Computed values

[GGA-PBEsol] orthorhombic LuAlC in Cmcm, on the lattice of YAlC: calculated VBM–CBM gap = 0.00 eV
[GGA-PBEsol] cubic Mn3Sn in Fm-3m (remark: not the ground state): lattice parameter a = 6.027 Å, calculated density = 8.602 g/cm^3, mean distance to the closest neighbouring atom = 2.610 Å, shortest Mn–X distance (X in the first shell) = 2.610 Å, distance from manganese to the furthest atom in its first coordination sphere = 2.610 Å
[r²SCAN] cubic Cu5O8 in F-43m (remark: doubtful): calculated density = 5.438 g/cm^3, mean distance to the closest neighbouring atom = 1.913 Å, lattice parameter a = 8.166 Å, Cu-site bond distance averaged over the first neighbor shell = 1.945 Å
[LDA] trigonal CaB2F8 in P-3m1: cell volume per atom = 10.5 Å3/atom; vs experimental value: CaB2F8 (Pbca): volume 12.56 Å³/atom (diffraction)
[PBEsol+DMFT] tetragonal LuFe2CoC in P4/mmm, on the lattice of ScFe2CoC: calculated VBM–CBM gap = 0.00 eV
[HISS] Au4AgSb in Cmmm (remark: doubtful: the k-mesh, or the interpolation on it, may be too coarse): N(E) within ~0.2 eV of EF = 0.266 states/eV per atom
[r2SCAN+D4] C12H14N4O6Zn in P-1, at 0.5 GPa: cell volume per atom = 9.1 Å3/atom; vs experimental value: C12H14N4O6Zn (P-1) at ambient pressure: volume 9.92 Å³/atom (293 K, diffraction)
[r²SCAN] cubic MgNbOsAl in F-43m: average electron effective mass = 0.31 m0
[HSE] orthorhombic Y2Fe2In in Cmmm, +1.6% biaxial strain in the (010) plane: calculated VBM–CBM gap = 0.00 eV
[r²SCAN] tetragonal MnNi12Ag3 in P4/mmm: net spin moment = 0.67 μB per atom
[GGA-PBEsol] Mg2GeO4 in I-42d, on the lattice of Mg2SiO4: calculated direct band gap = 3.735 eV; vs experimental value: Mg2GeO4 (spinel, Fd-3m): optical gap 5.1 eV (film, spectroscopic ellipsometry)
[r²SCAN] hexagonal ZrRhAl in P-62m (remark: without LO-TO splitting): highest optical phonon frequency at Γ = 333 1/cm
[GGA-PBEsol] rhombohedral MgZnSSe in R3m, -2% biaxial strain in the (10-10) plane (remark: without LO-TO splitting): highest optical phonon frequency at Γ = 364 1/cm
[r²SCAN] monoclinic CoFePdNi in P2/m (remark: doubtful: the cell isn't fully relaxed): cell volume per atom = 12.3 Å3/atom
[rVV10] triclinic C4H12Br6O4Ta2 in P-1, -4.5% biaxial strain in the (001) plane (remark: doubtful): average electron effective mass = 4.10 m0
[vdW-DF3-opt1] orthorhombic Ni3Li3Ga2 in Pmmm: cell volume per atom = 11.7 Å3/atom
[HSE12s] hexagonal Hf3Pd2Al3 in P-62m, -1% uniaxial strain along [1-100]: calculated VBM–CBM gap = 0.00 eV
[GGA-PBEsol] cubic Co2GaGe in Fm-3m: lowest zone-center optical phonon frequency (negative if imaginary) = 189.3 1/cm
[GGA-PBEsol] rhombohedral CaLi4P2 in R-3m: cell volume per atom = 16.2 Å3/atom
[rVV10] tetragonal MnH2 in I4/mmm (remark: not the ground state): net spin moment = 0.00 μB per atom
[r²SCAN] rhombohedral KIF6 in R-3m: E_f = -2.02 eV atom⁻¹
[PET-OMat-S (machine-learned potential)] triclinic Mg3ZnIn2P2N8 in P1: E_f = -0.64 eV atom⁻¹
[EV93] CaMgSi2P4 in I-4: average electron effective mass = 0.37 m0
[GAM] orthorhombic MoCo7 in Pmmm, on the lattice of FeCo7: net spin moment = 1.40 μB per atom
[BEEF-vdW] rhombohedral SiGeSb2Se6 in R-3, R-3 order with 0% unlike pairs: cell volume per atom = 29.9 Å3/atom
[HSE] cubic Ba2UCoO6 in Fm-3m (remark: doubtful): calculated VBM–CBM gap = 2.41 eV
[GGA-PBEsol] TiTaPt2AlCu3 in Pmm2, -1% biaxial strain in the (001) plane: N(E) within ~0.2 eV of EF = 0.620 states/eV per atom, strain energy = 1.383 meV atom⁻¹, direction-averaged in-plane stress σip (positive for tension) = -1.415 GPa
[r²SCAN] trigonal HfMoCN in P3m1: cell volume per atom = 11.4 Å3/atom
[sX-LDA] Hf2PdAs4 in P-4m2: calculated VBM–CBM gap = 0.00 eV
[MACE-MPA-0 (machine-learned potential)] rhombohedral Nb5C4N in R-3m, at 2.5 GPa: cell volume per atom = 11.2 Å3/atom
[LDA] orthorhombic SrPbPCl in Pmm2: calculated VBM–CBM gap = 0.35 eV
[LDA] monoclinic TiTeSe2 in Pm (remark: doubtful: the average over energy may be far from the value at the Fermi level itself, and can even change the other way): N(E) within ~0.2 eV of EF = 0.210 states/eV per atom